Calculated properties

rhombohedral Sn3SSe5 in R3, biaxial ε∥ = -0.75%, (0001) plane
functional: PET-OMAD-S+D3(BJ) (machine-learned potential)
energy relative to the unstrained structure: 0.769 meV/atom
half-trace of the in-plane stress tensor (compression negative): -0.722 GPa

FeCo3PtNi3 in P-4m2, +0.8% uniaxial strain along [001]
functional: PBEsol
average transverse strain: -0.306 %

monoclinic Ag9In2Bi in P2/m
functional: PBEsol
average Bi-site bond length (12 nearest neighbors): 3.017 Å

tetragonal K2NiO2 in I4/mmm, biaxial ε∥ = -3%, (001) plane
functional: PBEsol
net magnetization: 0.4 μB/atom

monoclinic MnZnTe2 in Cm, biaxial ε∥ = +1.5%, (010) plane
functional: PBE
largest atomic spin magnetic moment: 4.053 μ_B
energy relative to the unstrained structure: 2.696 meV/atom
half-trace of the in-plane stress tensor (compression negative): 1.067 GPa

triclinic SnGeSi2O8 in P1, +1.5% axial strain in the [001] direction
functional: PET-OMAD-S (machine-learned potential)
volume per atom: 18 Å^3/atom

orthorhombic InGa3AlSb5 in Imm2, biaxial ε∥ = -2.4%, (001) plane
functional: PBE+D4
half-trace of the in-plane stress tensor (compression negative): -1.985 GPa

monoclinic NbTi3O8 in C2/m, biaxial ε∥ = +1.2%, (100) plane
functional: r²SCAN
energy relative to the unstrained structure: 2.942 meV/atom
half-trace of the in-plane stress tensor (compression negative): 3.829 GPa

tetragonal Ga3PAs2 in I-4m2, lattice fixed to that of In3PAs2
functional: GFN1-xTB (tight binding)
Voigt–Reuss–Hill shear modulus: 24.11 GPa
VRH-averaged elastic modulus E: 55.62 GPa
elastic stiffness coefficient c11: 61.03 GPa
elastic stiffness coefficient c12: 6.58 GPa
elastic stiffness coefficient c13: 12.68 GPa
elastic stiffness coefficient c33: 54.75 GPa

hexagonal TaSiC2 in P63mc
functional: PBEsol
mass density: 7.915 g/cm³
nearest-neighbor distance averaged over all atoms: 1.959 Å
a: 3.206 Å
unit-cell parameter c: 10.99 Å
average Ta-site bond length (4 nearest neighbors): 2.074 Å

monoclinic Hf4CoCu in C2/m
functional: PBE
a: 11.27 Å
b-axis length: 3.181 Å
unit-cell parameter c: 6.383 Å
mass density: 12.67 g/cm³
nearest-neighbor distance averaged over all atoms: 2.781 Å
β angle of the conventional unit cell: 106.6 °

cubic SnZn3Hf4O12 in Im-3
functional: HSE06@PBE
calculated energy band gap: 4.8 eV

orthorhombic InAlSb2 in Ima2
functional: PET-OMat-S (machine-learned potential)
volume per atom: 33 Å^3/atom

AlB2-type ScB2 in P6/mmm
functional: PBE
volume per atom: 10 Å^3/atom
observed: volume = 10.08 Å³/atom (diffraction)

zinc-blende indium monobismuthide, under biaxial strain of -2.4% in the (110) plane, other dimensions fixed
functional: PBE
energy relative to the unstrained structure: 10.47 meV/atom
half-trace of the in-plane stress tensor (compression negative): -1.846 GPa

tetragonal LuYAl2O6 in P4/mmm
functional: r²SCAN
harmonic average of the effective mass of holes over crystal directions: 0.751 m_e

orthorhombic GaIn2Sb3 in Cmcm
functional: PET-MAD-S 1.6 (machine-learned potential)
remark: doubtful: it relaxed to a cell whose proportions differ from the given one's by over 8%; without LO-TO splitting
highest optical phonon frequency at Γ: 189 1/cm

wurtzite gallium(III) antimonide
functional: LDA
volume per atom: 28 Å^3/atom

rhombohedral InAlPSb in R3m
functional: PBE
remark: doubtful: the gap is so narrow that the bands may be crossed or inverted
calculated Eg^dir: 0.049 eV

trigonal Hf2NbMoN4 in P3m1, biaxial ε∥ = +1.6%, (0001) plane
functional: PBE
volume per atom: 12 Å^3/atom

hexagonal TaNbC2 in P-6, 5 GPa
functional: AM05
electronic DOS in a window of about ±0.4 eV centered on the Fermi energy: 0.535 states/eV per atom

Hf2SeSF4 in P4/mmm, +3.6% shear strain between [001] and [110]
functional: CHGNet 0.3.0 (machine-learned potential)
energy relative to the unstrained structure: 1.737 meV/atom
shear stress component: 0.686 GPa

KLiAu2S2 in Amm2, +0.8% biaxial strain in the (001) plane
functional: PET-MAD-S 1.6+D3(BJ) (machine-learned potential)
wavenumber of the lowest-lying optical phonon at the Brillouin zone centre (negative if imaginary): -167.9 1/cm

monoclinic YScN2 in C2/m
functional: PBE
a: 11.06 Å
b-axis length: 3.339 Å
unit-cell parameter c: 5.800 Å
mass density: 5.097 g/cm³
nearest-neighbor distance averaged over all atoms: 2.304 Å